Calculated properties

| Formula | Symmetry | System | Functional | Remark | Result | observed |
|---|---|---|---|---|---|---|
| Cu4ZrS4 | I-42m, #121 | - | MACE-MPA-0 (machine-learned potential) | - | heat of formation -0.62 eV per atom | - |
| CaAg2GeSi | I4mm, #107 | neutral Si antisite on the Ge site (SiGe), 25-atom supercell, referenced to the pure elements | DFT (r2SCAN) | - | defect formation enthalpy ΔHf 0.06 eV | - |
| rhombohedral BiFeO3 | - | - | HISS | - | calculated largest spacing between adjacent energy levels near the Fermi level 4.148 eV; calculated electronic gap between occupied and empty levels 4.148 eV; largest local magnetic moment (spin contribution) 4.145 Bohr magnetons | ordered moment = 4.11 μB (rhombohedrally distorted perovskite, single crystal, for Fe) |
| Ru2Rh3Pt4 | C2/m, #12 | - | DFT (r2SCAN) | - | heat of formation -0.03 eV per atom | - |
| NbVNi6 | P-6m2, #187 | - | hybrid DFT (HSE06) | - | heat of formation -0.14 eV per atom | - |
| clinopyroxene LiFeSi2O6 | C2/c, #15 | - | DFT-PBEsol | not the ground state | volume per atom 10.5 Å³ per atom | volume = 10.40 Å³/atom (diffraction) |
| Cs2PtCl2Br2 | Pmm2, #25 | - | DFT (r2SCAN) | - | Hill shear modulus 6.18 GPa; aggregate Young's modulus Y (VRH) 15.51 GPa; νH 0.254; vL (polycrystal) 2.134 km/s; polycrystalline shear wave velocity 1.225 km/s; Debye temperature from elastic constants 118.7 K | - |
| Ba3MoO6 | P21/c, #14 | Cs incorporated on the Ba sublattice (CsBa) (6-fold site), site fraction 1/12 | optPBE-vdW | - | net spin magnetization integrated over the cell 1.001 Bohr magnetons; largest local magnetic moment (spin contribution) 0.301 Bohr magnetons | - |
| Ta7NbN4 | P3m1 | C substituting for N (site 4 of 4), 1 in 16 | hybrid DFT (HSE06) | - | density of states within about 0.4 eV of the Fermi energy 0.335 states/eV per atom | - |
| SrPb2Te3 | P-3m1, #164 | (11-20) face, thickness t = 11.5 Å | hybrid DFT (HSE06) | - | avg. NN distance rNN 3.159 Å; z_max − z_min of the slab's atomic positions 9.364 Å; minimum interatomic distance 3.065 Å | - |
| InGa5Al2Sb8 | P1, #1 | neutral Ga antisite on the Al site (GaAl) (site 1 of 2), 32-atom supercell, referenced to the pure elements | optB88-vdW | doubtful: it includes the strain energy of another functional's geometry | defect formation enthalpy ΔHf 0.28 eV | - |
| TaWN | P4/nmm, #129 | (100) face, thickness t = 4.6 Å | HSE12s | - | vacuum work function 4.19 eV | - |
| ZrTa2Si2 | P4/mbm, #127 | Hf incorporated on the Zr sublattice (HfZr), site fraction 1/6 | SCAN+rVV10 | - | density of states within about 0.4 eV of the Fermi energy 0.292 states/eV per atom | - |
| MgMn2P2O8F2 | P1 | neutral Mg-on-Mn antisite (site 1 of 2), 30-atom cell | DFT (r2SCAN) | - | net spin magnetization integrated over the cell 11 Bohr magnetons; largest local magnetic moment (spin contribution) 3.339 Bohr magnetons | - |
| Co2Ni2Cu | P-3m1, #164 | - | EAM (force field) | without LO-TO splitting | highest Γ-point phonon frequency 299 1/cm | - |
| ScInGa2O6 | Imm2, #44 | - | MACE-MPA-0 (machine-learned potential) | - | volume per atom 11.7 Å³ per atom | - |